First-principles data

Cd2Be2S3Se in R3m (-1.5% uniaxial strain along [1-100], other dimensions held) was studied in HSE06, where its calculated band gap equals 2.59 eV.
Na2InSbI3Br3 in P1 was studied in DSH, where its calculated band gap equals 2.52 eV.
Within GW (G₀W₀@PBE), ZrTiO4 in C2 (-3% biaxial strain in the (001) plane) is found to have a calculated band gap of 4.11 eV. Measurements on unstrained ZrTiO4 (alloy, Pbcn) find a band gap of 3.65 eV (diffuse reflectance at room temperature).
Within SCAN, NaYS2 in R-3m is found to have a calculated band gap of 2.72 eV. As measured, NaYS2 (R-3m) has an optical gap of 4.01 eV (at room temperature, from photoluminescence excitation spectra, on an Eu-doped single crystal).
Within LDA (VWN), Cd2SnSiAs4 in I-4 is found to have a calculated band gap of 0.00 eV.
Rb2InAlS4 in P2/m was studied in PBEsol, where its calculated band gap equals 1.69 eV.
Within HSE06, ordered Sc0.625Al0.375N in R-3m is found to have a calculated band gap of 1.51 eV.
Within HSE06, Zr3Ir6FeCo2 in C2/m (remark: not the ground state; doubtful: the cell isn't fully relaxed) is found to have a calculated band gap of 0.00 eV.